Calculated properties

crystal; space group; theory; remark; result; measured
tetragonal ZnRh5; No. 123; SevenNet-0 (machine-learned potential); -; "single-crystal elastic constant C44 59.94 GPa; ν_VRH 0.387; aggregate compressional wave velocity V_P 4.784 km/s; transverse wave speed c_T in a polycrystalline solid 2.056 km/s; Debye temperature from elastic constants 284.9 K"; -
tetragonal Zn2HfSc; No. 123; SevenNet-l3i5 (machine-learned potential); -; "single-crystal elastic constant C44 54.46 GPa; ν_VRH 0.361; aggregate compressional wave velocity V_P 4.104 km/s; transverse wave speed c_T in a polycrystalline solid 1.915 km/s; Debye temperature from elastic constants 243.3 K"; -
tetragonal Mo3Nb2Ti; No. 123; PET-OMat-S (machine-learned potential); -; "single-crystal elastic constant C44 9.40 GPa; ν_VRH 0.437; aggregate compressional wave velocity V_P 5.071 km/s; transverse wave speed c_T in a polycrystalline solid 1.696 km/s; Debye temperature from elastic constants 225.3 K"; -
CsTiO6I; P312; SevenNet-l3i5 (machine-learned potential); -; "single-crystal elastic constant C44 9.92 GPa; ν_VRH 0.320; aggregate compressional wave velocity V_P 4.293 km/s; transverse wave speed c_T in a polycrystalline solid 2.210 km/s; Debye temperature from elastic constants 281.0 K"; -
orthorhombic Cu2CoTi; No. 69; EAM (force field); doubtful: it relaxed to a cell whose proportions differ from the given one's by over 8%; "single-crystal elastic constant C44 58.64 GPa; ν_VRH 0.391; aggregate compressional wave velocity V_P 4.352 km/s; transverse wave speed c_T in a polycrystalline solid 1.845 km/s; Debye temperature from elastic constants 264.6 K"; -
trigonal Sn2CuPd; No. 164; MACE-MPA-0 (machine-learned potential); -; "single-crystal elastic constant C44 35.69 GPa; ν_VRH 0.375; aggregate compressional wave velocity V_P 3.629 km/s; transverse wave speed c_T in a polycrystalline solid 1.621 km/s; Debye temperature from elastic constants 200.4 K"; -
rhombohedral ordered Cd0.8Zn0.2S0.2Te0.8; No. 160; PET-OMAD-S (machine-learned potential); -; "single-crystal elastic constant C44 13.12 GPa; ν_VRH 0.344; aggregate compressional wave velocity V_P 3.371 km/s; transverse wave speed c_T in a polycrystalline solid 1.644 km/s; Debye temperature from elastic constants 175.1 K"; -
tetragonal AgKSe; No. 129; PBEsol; -; "single-crystal elastic constant C44 12.70 GPa; ν_VRH 0.290; aggregate compressional wave velocity V_P 3.187 km/s; transverse wave speed c_T in a polycrystalline solid 1.734 km/s; Debye temperature from elastic constants 196.6 K"; -
tetragonal Cu4Ni5Co; No. 123; MACE-MPA-0 (machine-learned potential); -; "single-crystal elastic constant C44 110.5 GPa; ν_VRH 0.301; aggregate compressional wave velocity V_P 5.492 km/s; transverse wave speed c_T in a polycrystalline solid 2.930 km/s; Debye temperature from elastic constants 433.3 K"; -
CoNiCu6; P3m1; EAM (force field); -; "single-crystal elastic constant C44 37.37 GPa; ν_VRH 0.328; aggregate compressional wave velocity V_P 4.878 km/s; transverse wave speed c_T in a polycrystalline solid 2.467 km/s; Debye temperature from elastic constants 362.1 K"; -
rhombohedral AlPdSr2; No. 160; PET-OMat-S (machine-learned potential); -; "single-crystal elastic constant C44 8.04 GPa; ν_VRH 0.381; aggregate compressional wave velocity V_P 3.670 km/s; transverse wave speed c_T in a polycrystalline solid 1.612 km/s; Debye temperature from elastic constants 165.9 K"; -
V2Nb3Ta2C7; R3m; SevenNet-0 (machine-learned potential); -; "single-crystal elastic constant C44 111.9 GPa; ν_VRH 0.353"; -
tetragonal CuNiCo; No. 99; EAM (force field); -; "single-crystal elastic constant C44 103.8 GPa; ν_VRH 0.305; aggregate compressional wave velocity V_P 5.315 km/s; transverse wave speed c_T in a polycrystalline solid 2.813 km/s; Debye temperature from elastic constants 417.6 K"; -
trigonal ordered Ga0.875Al0.125Te0.375Se0.625; No. 156; MACE-MPA-0+D3(BJ) (machine-learned potential); -; "single-crystal elastic constant C44 13.32 GPa; ν_VRH 0.265"; -
hexagonal PtRhLa2P2; No. 187; SevenNet-l3i5 (machine-learned potential); -; "single-crystal elastic constant C44 31.54 GPa; ν_VRH 0.379; aggregate compressional wave velocity V_P 4.277 km/s; transverse wave speed c_T in a polycrystalline solid 1.891 km/s; Debye temperature from elastic constants 229.9 K"; -
chalcopyrite InAgTe2; -; PBEsol; -; "single-crystal elastic constant C44 20.20 GPa; ν_VRH 0.353; aggregate compressional wave velocity V_P 3.258 km/s; transverse wave speed c_T in a polycrystalline solid 1.552 km/s; Debye temperature from elastic constants 162.0 K"; longitudinal speed of sound 3.12 km/s (at room temperature, by ultrasonic pulse-echo, on a polycrystal), transverse speed of sound 1.516 km/s (diamond-like, ceramic, ultrasonic resonance interference), Debye temperature 155.9 K (extrapolated to 0 K)
Ir3Zn; I4/mmm; PET-OMAD-S (machine-learned potential); -; "single-crystal elastic constant C44 206.0 GPa; ν_VRH 0.288; aggregate compressional wave velocity V_P 5.204 km/s; transverse wave speed c_T in a polycrystalline solid 2.839 km/s; Debye temperature from elastic constants 393.0 K"; -
rhombohedral TiK2RbCl6; No. 148; PBEsol; -; "single-crystal elastic constant C44 5.82 GPa; maximum phonon frequency at Γ (simulation cell) 289.6 cm^-1; max. atomic spin moment m_s 0.830 Bohr magnetons; K3TiCl6–Rb3TiCl6 mixing energy (R-3 endmembers as reference) 6.707 meV/atom; ν_VRH 0.340; aggregate compressional wave velocity V_P 3.258 km/s"; -
tetragonal YLaMg; No. 107; PET-MAD-S 1.6 (machine-learned potential); -; "single-crystal elastic constant C44 32.71 GPa; ν_VRH 0.278; aggregate compressional wave velocity V_P 3.606 km/s; transverse wave speed c_T in a polycrystalline solid 2.000 km/s; Debye temperature from elastic constants 209.5 K"; -
trigonal RuKTeO6; No. 149; SevenNet-0 (machine-learned potential); not the ground state; "single-crystal elastic constant C44 11.96 GPa; ν_VRH 0.317; aggregate compressional wave velocity V_P 4.106 km/s; transverse wave speed c_T in a polycrystalline solid 2.127 km/s; Debye temperature from elastic constants 280.4 K"; -
rhombohedral V2Mg3O8; No. 166; HISS; -; "single-crystal elastic constant C44 75.45 GPa; ν_VRH 0.260; aggregate compressional wave velocity V_P 7.992 km/s; transverse wave speed c_T in a polycrystalline solid 4.551 km/s; Debye temperature from elastic constants 681.0 K"; -
tetragonal GaRh2YSi; No. 129; PET-OMat-S (machine-learned potential); -; "single-crystal elastic constant C44 43.80 GPa; ν_VRH 0.373; aggregate compressional wave velocity V_P 5.025 km/s; transverse wave speed c_T in a polycrystalline solid 2.260 km/s; Debye temperature from elastic constants 293.7 K"; -
trigonal Ni3Co5Fe2; No. 156; EAM (force field); -; "single-crystal elastic constant C44 51.75 GPa; ν_VRH 0.340"; -
In3Ga2Sb5; I-4m2; MACE-MPA-0 (machine-learned potential); -; "single-crystal elastic constant C44 28.49 GPa; ν_VRH 0.301; calculated Vickers hardness (empirical relation) 3.076 GPa; aggregate compressional wave velocity V_P 3.633 km/s; transverse wave speed c_T in a polycrystalline solid 1.939 km/s; Debye temperature from elastic constants 200.1 K"; -
hexagonal ordered Cr2In0.5Al0.5C; No. 187; MACE-MPA-0 (machine-learned potential); -; "single-crystal elastic constant C44 85.25 GPa; ν_VRH 0.263; aggregate compressional wave velocity V_P 6.509 km/s; transverse wave speed c_T in a polycrystalline solid 3.691 km/s; Debye temperature from elastic constants 535.2 K"; -
tetragonal Zn2PdZr3; No. 123; PET-OMat-S (machine-learned potential); -; "single-crystal elastic constant C44 49.21 GPa; ν_VRH 0.368"; -
rhombohedral Al4Ni2RhIr; No. 166; MACE-MPA-0 (machine-learned potential); -; "single-crystal elastic constant C44 51.59 GPa; ν_VRH 0.359; aggregate compressional wave velocity V_P 5.695 km/s; transverse wave speed c_T in a polycrystalline solid 2.674 km/s; Debye temperature from elastic constants 380.7 K"; -
CaMgGa2Al; I-4m2; PET-OMat-S (machine-learned potential); -; "single-crystal elastic constant C44 37.76 GPa; ν_VRH 0.231; aggregate compressional wave velocity V_P 5.129 km/s; transverse wave speed c_T in a polycrystalline solid 3.033 km/s; Debye temperature from elastic constants 360.6 K"; -
trigonal PbThBr6; No. 163; MACE-MPA-0 (machine-learned potential); -; "single-crystal elastic constant C44 9.21 GPa; maximum phonon frequency at Γ (simulation cell) 209.7 cm^-1; ν_VRH 0.264; aggregate compressional wave velocity V_P 2.146 km/s; transverse wave speed c_T in a polycrystalline solid 1.215 km/s; Debye temperature from elastic constants 118.4 K"; -
Sc3AuIn2; P4/mmm; PET-MAD-S 1.6 (machine-learned potential); -; "single-crystal elastic constant C44 46.25 GPa; ν_VRH 0.300; aggregate compressional wave velocity V_P 3.888 km/s; transverse wave speed c_T in a polycrystalline solid 2.079 km/s; Debye temperature from elastic constants 248.9 K"; -
tetragonal Al2CuAgTe4; No. 121; PET-OMat-S (machine-learned potential); -; "single-crystal elastic constant C44 22.86 GPa; ν_VRH 0.334; aggregate compressional wave velocity V_P 3.665 km/s; transverse wave speed c_T in a polycrystalline solid 1.830 km/s; Debye temperature from elastic constants 197.5 K"; -
Cu2PtNiAl4; P4/mmm; MACE-MPA-0 (machine-learned potential); -; "single-crystal elastic constant C44 84.07 GPa; maximum phonon frequency at Γ (simulation cell) 352.2 cm^-1; Pt3NiAl4–Cu3NiAl4 mixing energy (P4/mmm endmembers as reference) -20.95 meV/atom; ν_VRH 0.394; aggregate compressional wave velocity V_P 5.152 km/s; transverse wave speed c_T in a polycrystalline solid 2.152 km/s"; -